First-principles data

PBE+D3(BJ) gives ordered HfS0.5Se1.5 (P3m1, trigonal) a unit cell dimension a of 3.692 Å and a c-axis lattice parameter of 12.02 Å. DFT (PBEsol) predicts that CuAl3 (C2/m, monoclinic) has a unit cell dimension a of 9.002 Å, a lattice parameter b of 2.806 Å, a c-axis lattice parameter of 4.789 Å, a mass per unit volume of 4.045 g/cm3, an average nearest-neighbor distance of 2.659 Å and a β (conventional cell) of 101.3 deg. PBE+D3(BJ) predicts that ordered Hf0.5Zr0.5Br4 (P2, monoclinic) has a unit cell dimension a of 6.528 Å, a lattice parameter b of 7.811 Å and a c-axis lattice parameter of 6.684 Å. DFT (PBEsol) predicts that CuGaSSe (I2_12_12_1, orthorhombic) has a unit cell dimension a of 5.427 Å, a lattice parameter b of 5.458 Å and a c-axis lattice parameter of 10.85 Å. DFT (PBEsol) predicts that germanium incorporated on the antimony sublattice (Ge_Sb) (site 5 of 5) in ordered Ga0.6In0.4Sb (R3m, rhombohedral) (20% Ge) has a unit cell dimension a of 4.345 Å, a c-axis lattice parameter of 54.28 Å, a mean distance between the dopant and its 4 nearest neighbours of 2.575 Å and a relative change in volume per atom of -4.475 %. DFT (PBEsol) predicts that PtCoOSe (R3m, rhombohedral) has a unit cell dimension a of 3.067 Å, a c-axis lattice parameter of 19.84 Å, a mass per unit volume of 10.76 g/cm3, an average nearest-neighbor distance of 2.047 Å and a minimum nearest-neighbour distance of 1.977 Å. DFT (PBE) gives Mn2FeGe (Ama2, orthorhombic) a unit cell dimension a of 4.173 Å, a lattice parameter b of 8.953 Å, a c-axis lattice parameter of 5.140 Å, a mass per unit volume of 8.245 g/cm3, an average nearest-neighbor distance of 2.500 Å and a minimum nearest-neighbour distance of 2.475 Å. PBE+D3(BJ) gives fluorine incorporated on the oxygen sublattice (F_O) in SnO (Pmn2_1, orthorhombic) (under -0.5% of biaxial strain in the (010) plane, 12.5% F) a unit cell dimension a of 3.334 Å, a lattice parameter b of 5.706 Å, a c-axis lattice parameter of 3.848 Å, a mean distance between the dopant and its 3 nearest neighbours of 2.380 Å and a relative change in volume per atom of -0.487 %. DFT (PBEsol) predicts that TiNbCo4 (F-43m) has a unit cell dimension a of 6.599 Å. r2SCAN meta-GGA gives antimony incorporated on the selenium sublattice (Sb_Se) in MnSe2O6 (P2_1/c, monoclinic) (25% Sb) a unit cell dimension a of 5.128 Å, a lattice parameter b of 6.663 Å, a c-axis lattice parameter of 8.944 Å, a mean distance between the dopant and its 3 nearest neighbours of 1.934 Å and a relative change in volume per atom of 0.761 %. DFT (PBEsol) gives bismuth incorporated on the tellurium sublattice (Bi_Te) (next to 3 Ti) in a sheet of TiPtSe2Te2 (1 in 8) a unit cell dimension a of 3.788 Å, a height difference Δz between the highest and lowest atoms of 8.581 Å, a mean distance between the dopant and its 3 nearest neighbours of 2.938 Å and a per-atom area change ΔA/A_0 of 0.521 %. DFT (PBE) predicts that Fe substituting for Ni (site 2 of 3) in Ni3Ag3Sn2 (P-4m2) (16.7% Fe) has a unit cell dimension a of 4.286 Å, a c-axis lattice parameter of 6.990 Å, a mean distance between the dopant and its 8 nearest neighbours of 2.711 Å and a relative change in volume per atom of 0.634 %. DFT (PBE) predicts that a 2D form of Ge4H has a unit cell dimension a of 4.065 Å and a height difference Δz between the highest and lowest atoms of 13.82 Å. DFT (PBEsol) gives La substituting for Mn in MnZnO3 (R32) (1 in 8) a unit cell dimension a of 5.116 Å, a c-axis lattice parameter of 13.22 Å, a mean distance between the dopant and its 6 nearest neighbours of 2.408 Å and a relative change in volume per atom of 4.577 %. DFT (PBE) predicts that As substituting for N (next to 3 Hf and 3 Zr) in HfZrTiN3 (P3m1) (1 in 12) has a unit cell dimension a of 3.233 Å, a c-axis lattice parameter of 7.854 Å, a mean distance between the dopant and its 6 nearest neighbours of 2.494 Å and a relative change in volume per atom of 6.030 %. r2SCAN meta-GGA predicts that PdAg3 (P-6m2, hexagonal) has a unit cell dimension a of 2.852 Å, a c-axis lattice parameter of 9.465 Å, a mass per unit volume of 10.71 g/cm3, an average nearest-neighbor distance of 2.841 Å and a minimum nearest-neighbour distance of 2.838 Å. DFT (PBE) predicts that ordered Cd0.5Hg0.5S0.5Te0.5 (R3m, rhombohedral) has a unit cell dimension a of 4.463 Å, a c-axis lattice parameter of 21.85 Å, a mass per unit volume of 6.247 g/cm3, an average nearest-neighbor distance of 2.648 Å and a minimum nearest-neighbour distance of 2.547 Å. r2SCAN meta-GGA gives V2CN (P4/mmm) a unit cell dimension a of 2.912 Å and a c-axis lattice parameter of 4.140 Å. PBE+D3(BJ) gives ordered Sb2S2.5Se0.5 (P1, triclinic) a unit cell dimension a of 3.901 Å, a lattice parameter b of 6.761 Å and a c-axis lattice parameter of 9.382 Å. DFT (PBE) predicts that ScHf3 (P63/mmc) has a unit cell dimension a of 6.447 Å, a c-axis lattice parameter of 5.052 Å, a mass per unit volume of 10.60 g/cm3, an average nearest-neighbor distance of 3.137 Å and a minimum nearest-neighbour distance of 3.137 Å. DFT (PBE) predicts that Zn substituting for Ga (site 2 of 6) in Ga6As5Bi (Cm) (1 in 18) has a unit cell dimension a of 13.84 Å, a lattice parameter b of 4.095 Å, a c-axis lattice parameter of 11.88 Å, a mean distance between the dopant and its 4 nearest neighbours of 2.477 Å and a relative change in volume per atom of -0.433 %. DFT (PBE) predicts that silver incorporated on the copper sublattice (Ag_Cu) in lautite (CuAsS) (1 in 8) has a unit cell dimension a of 11.51 Å, a lattice parameter b of 3.857 Å, a c-axis lattice parameter of 5.525 Å, a mean distance between the dopant and its 4 nearest neighbours of 2.526 Å and a relative change in volume per atom of 2.359 %. rev-vdW-DF2 gives Te17I (C2, monoclinic) a unit cell dimension a of 7.581 Å, a lattice parameter b of 13.41 Å and a c-axis lattice parameter of 12.04 Å. DFT (PBEsol) gives Ni12Al2BiSb (Fmm2, orthorhombic) a unit cell dimension a of 8.292 Å, a lattice parameter b of 10.41 Å and a c-axis lattice parameter of 8.835 Å. r2SCAN meta-GGA predicts that ordered Ge0.2Si0.8C (Imm2, orthorhombic) has a unit cell dimension a of 3.110 Å, a lattice parameter b of 15.55 Å and a c-axis lattice parameter of 4.396 Å. DFT-LDA gives tantalum incorporated on the niobium sublattice (Ta_Nb) in rhombohedral LiNbO3 (R3c, rhombohedral) (1 in 8) a unit cell dimension a of 5.074 Å, a c-axis lattice parameter of 13.69 Å, a mean distance between the dopant and its 6 nearest neighbours of 1.982 Å and a relative change in volume per atom of 0.056 %. r2SCAN meta-GGA gives bromine incorporated on the sulfur sublattice (Br_S) in pyrite-type CdS2 (Pa-3, cubic) (1 in 16) a unit cell dimension a of 6.391 Å, an average distance from the impurity site to its closest neighbour of 2.778 Å and a relative change in volume per atom of 1.996 %. DFT (PBE) gives HfTiSi2O8 (I-4m2) a unit cell dimension a of 6.501 Å, a c-axis lattice parameter of 5.964 Å, a mass per unit volume of 5.409 g/cm3, an average nearest-neighbor distance of 1.710 Å and an average nearest-neighbor distance around Si (CN = 4) of 1.637 Å. DFT (PBEsol) gives vacancy-ordered double perovskite Rb2SnBr6 (Fm-3m, cubic) a unit cell dimension a of 10.63 Å, a mass per unit volume of 4.256 g/cm3, an average nearest-neighbor distance of 2.870 Å and a mean nearest-neighbour distance of Br of 2.617 Å. Experimentally, it has a = 10.577 Å (single crystal, 101 K, single-crystal X-ray diffraction). DFT (PBEsol) gives AsNbO4 (Pna2_1, orthorhombic) a unit cell dimension a of 5.434 Å, a lattice parameter b of 4.893 Å, a c-axis lattice parameter of 11.80 Å, a mass per unit volume of 4.908 g/cm3, an average nearest-neighbor distance of 1.851 Å and an average nearest-neighbor distance around As (CN = 3) of 1.865 Å. DFT (PBE) predicts that zinc incorporated on the nickel sublattice (Zn_Ni) in fluorite-type NiSi2 (25% Zn) has a unit cell dimension a of 5.575 Å, a mean distance between the dopant and its 8 nearest neighbours of 2.508 Å and a relative change in volume per atom of 7.413 %. DFT-LDA gives Ti substituting for Ta (site 2 of 2) in Ta2Nb2AsP3 (C2) (1 in 8) a unit cell dimension a of 4.712 Å, a lattice parameter b of 11.31 Å, a c-axis lattice parameter of 4.704 Å, a mean distance between the dopant and its 6 nearest neighbours of 2.506 Å and a relative change in volume per atom of -0.223 %.